Computed values

compound	symmetry	functional	remark	result	lab value
InGa2Al2P5	I-4m2	DFT-PBEsol	-	transverse sound velocity v_t of the polycrystalline aggregate 3.520 km/s; elastic-constant Debye temperature T_D 421.0 K	-
Ag₂BaBr₈	I422, no. 97	SOGGA	-	lowest q = 0 optical phonon frequency ν_opt (minus sign if imaginary) 34.10 cm⁻¹	-
GaIn₂N₃	I4̄m2, no. 119	DFT-HSE06	-	calculated band gap E_g 1.01 eV	-
NaIF₂	P6₃/mmc, no. 194	DFT-PBEsol	-	cell volume per atom 20.8 A^3/atom	-
ZnRu₃Si₂	P4/mmm, no. 123	PET-MAD-S 1.6 (machine-learned potential)	-	cell volume per atom 12.7 A^3/atom	-
In2AlAs3	Cmc21	HSEsol	-	calculated direct gap E_g,dir 1.088 eV	-
NiV₅	P2/m, no. 10	DFT-PBEsol	doubtful: it relaxed to a cell whose proportions differ from the given one's by over 8%	elastic-constant Debye temperature T_D 428.9 K	-
TeP₂O₆F₂	P3̄, no. 147	rVV10	-	bulk modulus B 24 GPa	-
Au₂LaSrP₂	P3̄m1, no. 164	PET-OMAD-S (machine-learned potential)	without LO-TO splitting	highest phonon wavenumber at q = 0 (without LO–TO splitting) 256 cm⁻¹	-
Y₂GeO₅	Cmc2₁, no. 36	SevenNet-l3i5 (machine-learned potential)	-	cell volume per atom 14.0 A^3/atom	Y2GeO5 (C2/c): volume = 14.09 Å³/atom (300 K, diffraction)
Sn₄AgCo₂	R3̄m, no. 166	MACE-MPA-0 (machine-learned potential)	-	bulk modulus B 84 GPa	-
Ni₂ZnCa₂	Immm, no. 71	DFT-r2SCAN	-	DOS within ~0.2 eV of E_F 0.497 states/eV per atom	-